{"formula": "SnZnCuAgSe4", "sg": "I-4", "xc": "LAK", "computed smallest direct gap [eV]": 0.402, "experiment": "SnZnCuAgSe4 (alloy, I-4): band gap = 1.12 eV (film)"}
{"formula": "AlHg2KS4", "sg": "I222", "case": "pressure: 0.5 GPa", "xc": "RS-DDH", "computed smallest direct gap [eV]": 3.272}
{"formula": "corundum-type Ga2O3", "case": "(10-10) biaxial strain, ε = -2.4%", "xc": "r2SCAN", "computed smallest direct gap [eV]": 3.989, "experiment": "unstrained Ga2O3 (corundum, R-3c): smallest direct gap = 5.32 eV"}
{"formula": "MgSrO2", "sg": "P3121", "xc": "DSH", "computed smallest direct gap [eV]": 6.748}
{"formula": "AlGa4P4As", "sg": "Imm2", "xc": "PBEsol", "computed smallest direct gap [eV]": 1.343}
{"formula": "NbScS4", "sg": "C2/m", "xc": "HSE06", "computed smallest direct gap [eV]": 1.744}
{"formula": "Ca2BiBr", "sg": "R-3m", "case": "on the lattice of Ca2BiI", "xc": "HISS+SOC", "computed smallest direct gap [eV]": 0.724}
{"formula": "ZnMg4S2Se3", "sg": "Imm2", "case": "(001) biaxial strain, ε = -0.75%", "xc": "HSE06", "computed smallest direct gap [eV]": 3.607}
{"formula": "HfSSe", "sg": "P3m1", "case": "(0001) biaxial strain, ε = -4.5%", "xc": "evGW@r²SCAN", "computed smallest direct gap [eV]": 2.268}
{"formula": "Mg3HgS2Te2", "sg": "P3m1", "xc": "HSE06", "computed smallest direct gap [eV]": 1.263}
{"formula": "GaAl5P5As", "sg": "Cm", "case": "at 1 GPa", "xc": "HSE06", "computed smallest direct gap [eV]": 2.533}
{"formula": "Li2O", "sg": "Pnma", "case": "(001) biaxial strain, ε = +2.4%", "xc": "PBE0", "computed smallest direct gap [eV]": 7.954}
{"formula": "In2Ga3P3O3", "sg": "Pmm2", "xc": "SCAN+rVV10", "computed smallest direct gap [eV]": 0.812}
{"formula": "SnBr2", "sg": "C2/m", "xc": "LDA (VWN)", "computed smallest direct gap [eV]": 1.903, "experiment": "SnBr2 (Pnma): band gap = 3.4 eV (powder, 300 K, diffuse reflectance)"}
{"formula": "AlGaN2", "sg": "Pmmn", "case": "applied [010]–[001] shear of +1.5%", "xc": "HSE06", "computed smallest direct gap [eV]": 3.741}
{"formula": "VAlO4", "sg": "F-43m", "case": "pressure: 4.5 GPa", "xc": "GW (G0W0@PBE)", "computed smallest direct gap [eV]": 6.954}
{"formula": "ZrSe2I2", "sg": "C2/m", "case": "(001) biaxial strain, ε = -1%", "xc": "evGW@r²SCAN", "computed smallest direct gap [eV]": 2.589}
{"formula": "InK2RbCl4", "sg": "P2/m", "case": "(001) biaxial strain, ε = -0.75%", "xc": "MVS", "computed smallest direct gap [eV]": 3.842}
{"formula": "Cs2Ag2HfSe3S", "sg": "P1", "xc": "rev-vdW-DF2", "computed smallest direct gap [eV]": 2.161}
{"formula": "ZnSeF", "sg": "C2", "xc": "r²SCAN+D3(BJ)-ATM", "computed smallest direct gap [eV]": 1.933}
{"formula": "Al2In2NP3", "sg": "Pmm2", "case": "under uniaxial strain of +3% in the [010] direction, other dimensions fixed", "xc": "HSE06", "computed smallest direct gap [eV]": 0.768, "energy relative to the unstrained cell [meV/atom]": 9.447, "uniaxial stress, positive in tension [GPa]": 4.936}
{"formula": "ZrS2", "sg": "R-3m", "xc": "HSEsol", "computed smallest direct gap [eV]": 2.409}
{"formula": "Ag2Ga2STe3", "sg": "C2", "case": "at 1.5 GPa", "xc": "sX-LDA", "computed smallest direct gap [eV]": 1.403}
{"formula": "Zn4S3Se", "sg": "P-4m2", "case": "pressure: 4 GPa", "xc": "HSE06", "computed smallest direct gap [eV]": 3.155}